{"compound": "trigonal Hf2ZrBC2", "space_group": "P3m1", "method": "PET-OMAD-S (machine-learned potential)", "remark": "without LO-TO splitting", "highest zone-center phonon frequency [cm-1]": 630}
{"compound": "rhombohedral MnFe3", "space_group": "R-3m", "system": "+1% biaxial strain in the (11-20) plane", "method": "PET-OMat-S (machine-learned potential)", "energy relative to the unstrained cell [meV/atom]": 2.281, "mean in-plane stress, positive in tension [GPa]": 3.110}
{"compound": "rhombohedral LiBiTi2O6", "space_group": "R3", "system": "+1% biaxial strain in the (0001) plane", "method": "DFT-PBEsol", "volume [Å³/atom]": 11.5}
{"compound": "B20 CoSi", "space_group": "P2_13", "system": "+1% uniaxial strain along [001]", "expt.": "unstrained CoSi (FeSi type, P213): density = 6.592 g/cm³ (X-ray)", "method": "DFT-PBE", "density [g/cm³]": 6.623, "mean distance to the nearest neighbour [Å]": 2.318, "shortest distance from Co to its first shell of neighbours [Å]": 2.318, "longest distance from Co to its first shell of neighbours [Å]": 2.739, "mean transverse strain [%]": -0.278}
{"compound": "cubic BaSrZrHfO6", "space_group": "F-43m", "method": "DFT-PBE", "volume [Å³/atom]": 14.7}
{"compound": "rhombohedral Sn3PO4F3", "space_group": "R3", "method": "DFT-PBEsol", "remark": "doubtful: it includes the strain energy of another functional's geometry", "formation energy [eV/atom]": -2.09}
{"compound": "trigonal ScInGa2O6", "space_group": "P3m1", "method": "HSEsol", "computed band gap [eV]": 3.54}
{"compound": "EuBe2Si2O7", "space_group": "Pmn21", "method": "PBE+U", "volume [Å³/atom]": 11.1}
{"compound": "tetragonal HfSnSe4", "space_group": "P4/mmm", "system": "at 1 GPa", "method": "DFT-r2SCAN", "change in volume [%]": -1.445}
{"compound": "hexagonal NbP", "space_group": "P-6m2", "method": "PET-MAD-S 1.6 (machine-learned potential)", "volume [Å³/atom]": 16.0}
{"compound": "orthorhombic Nb8Co3Zn", "space_group": "C222", "method": "DFT-PBE", "lattice constant a [Å]": 4.970, "lattice constant b [Å]": 8.852, "lattice constant c [Å]": 8.764}
{"compound": "tetragonal CaLaAlO4", "space_group": "I4mm", "system": "+1% biaxial strain in the (110) plane", "method": "DFT-PBE", "strain normal to the (110) plane [%]": -0.664}
{"compound": "Mg2TlAl", "space_group": "F-43m", "method": "PBEsol+D3", "remark": "doubtful", "mean Fermi velocity [10⁵ m/s]": 8.790}
{"compound": "trigonal Ga2AlAs3", "space_group": "P3m1", "system": "+2% uniaxial strain along [11-20]", "method": "GFN1-xTB (tight binding)", "volume [Å³/atom]": 23.4}
{"compound": "Cd5ZnSSe5", "space_group": "Cm", "method": "LAK", "hole mass (harmonic mean over directions) [m_e]": 0.346}
{"compound": "MgZnO2", "space_group": "C2/m", "system": "+1% uniaxial strain along [001]", "expt.": "MgZnO2 (alloy, P63mc): band gap = 4.5 eV (film)", "method": "DFT-PBEsol", "computed smallest direct gap [eV]": 2.347}